MgCu2O3 (Pmmn) by PBEsol -> a 4.021 Å, lattice parameter b 9.318 Å, lattice constant c 3.180 Å, volumetric mass density 5.558 g/cc, mean nearest-neighbor separation 1.925 Å, shortest O–neighbor distance in the first coordination shell 1.890 Å [experiment: a = 4, b = 9.35, c = 3.19 Å (diffraction, on the paper's own axes)]